LiH in Fm-3m (+2% biaxial strain in the (001) plane, other dimensions held) was studied in PBEsol (remark: without LO-TO splitting), where its highest zone-center phonon equals 651 cm-1. In the lab, unstrained LiH (Fm-3m) shows a highest zone-centre phonon of 592 cm⁻¹ (zone-centre TO phonon).
MnBC in P-6m2, No. 187 was studied in MACE-MPA-0 (machine-learned potential) (remark: without LO-TO splitting), where its highest zone-center phonon equals 937 cm-1.
Within PET-OMat-S (machine-learned potential), TiMoN2 in P3m1, No. 156 (remark: without LO-TO splitting) is found to have a highest zone-center phonon of 565 cm-1.
An ultrathin sheet of ordered Cd0.5Zn0.5Cl2 (biaxial strain ε∥ = +1.2%) was studied in MACE-MPA-0 (machine-learned potential) (remark: without LO-TO splitting), where its highest zone-center phonon equals 228 cm-1.
graphite (C) in P63/mmc was studied in r²SCAN+rVV10 (remark: without LO-TO splitting), where its highest zone-center phonon equals 1549 cm-1. When C (P63/mmc) is measured, the highest zone-centre phonon is 1588 cm⁻¹ (hexagonal graphite, 298 K, E1u mode, infrared-active, infrared reflectance).
B2 RuAl was studied in LAK (remark: without LO-TO splitting), where its highest zone-center phonon equals 315 cm-1.
Within PET-OMat-S (machine-learned potential), Nb2CN in P-3m1 (remark: without LO-TO splitting) is found to have a highest zone-center phonon of 690 cm-1.
GaBi in F-43m, No. 216 (constrained to the GaSb lattice) was studied in LDA (remark: without LO-TO splitting), where its highest zone-center phonon equals 213 cm-1.